Computed values

[GGA-PBEsol] UCuGa (P6_3/mmc): min. optical phonon freq. at Γ (imag. as negative) = 56.19 cm-1
[r²SCAN] hexagonal gadolinium oxysulfide, +2.25% equibiaxial strain in (11-20), other strain components zero: maximum site-projected spin moment = 6.756 Bohr magnetons; vs experiment: unstrained Gd2O2S (P-3m1): ordered moment 6.78 μB (powder, for Gd, 1.8 K, magnetisation plateau above 12 T)
[PET-MAD-S 1.6+D3(BJ) (machine-learned potential)] PbHg3SSe3 (P3m1), -3% isotropic strain within the (0001) plane: total energy per atom referenced to zero strain = 11.75 meV atom⁻¹, ⟨σ∥⟩ (tension positive) = -2.072 GPa
[rVV10] FeNb2TeS5 (Cm): V/N = 21.0 A^3/atom
[HSE] HfZr2Ti2O10 (R3m), pressurized to 15 GPa: theoretical band-gap energy = 3.44 eV
[HSE] D024 HfPd3 (P63/mmc): theoretical band-gap energy = 0.00 eV
[r²SCAN] Ba3Ga2Ge2 (Immm), +2.4% isotropic strain within the (001) plane: density of states N(E) averaged over approximately EF ± 0.2 eV = 0.303 states/eV per atom, total energy per atom referenced to zero strain = 8.091 meV atom⁻¹, ⟨σ∥⟩ (tension positive) = 1.774 GPa
[SCAN] InB3N3P (Amm2) (remark: doubtful): reflectance (589 nm) = 30.70 %, index of refraction at 589 nm = 2.345
[PET-MAD-S 1.6+D3(BJ) (machine-learned potential)] K2Na2PoSe (P4/nmm) (remark: without LO-TO splitting): top zone-centre optical mode = 219 cm-1
[BEEF-vdW] MgCoAu2B (P4/mmm), fixed MgCoCu2B cell: net magnetic moment μ = 0.15 Bohr magnetons per atom
[GGA-PBEsol] NbMoTi2O8 (C222), -1.5% biaxial strain in the (001) plane (remark: doubtful: the average over energy may be far from the value at the Fermi level itself, and can even change the other way): density of states N(E) averaged over approximately EF ± 0.4 eV = 0.445 states/eV per atom
[r²SCAN+rVV10] NbSn2PtTe8 (P3m1) (remark: doubtful: it includes the strain energy of another functional's geometry): heat of formation = -0.26 eV per atom
[HSE] Ta2W2Co (I4/mmm) (remark: not the ground state): B0 = 249 GPa
[MACE-MPA-0 (machine-learned potential)] Ti4B2SnPb (P2/m): arithmetic mean of the Voigt and Reuss shear moduli = 49.88 GPa, E_Hill = 129.0 GPa, Voigt-Reuss-Hill Poisson ratio ν_VRH = 0.293, longitudinal sound speed in the polycrystalline material = 4.996 km s⁻¹, shear sound speed (polycrystalline) = 2.704 km s⁻¹, Debye temperature ΘD from the average sound velocity = 353.6 K
[HSE] Mo2RhCu5 (Amm2) (remark: doubtful: it includes the strain energy of another functional's geometry): heat of formation = 0.34 eV per atom
[HISS] Fe3RhPt2 (P3m1): density of states N(E) averaged over approximately EF ± 0.2 eV = 0.302 states/eV per atom, electron spin polarization in an energy window around EF = -20.28 %, maximum site-projected spin moment = 3.421 Bohr magnetons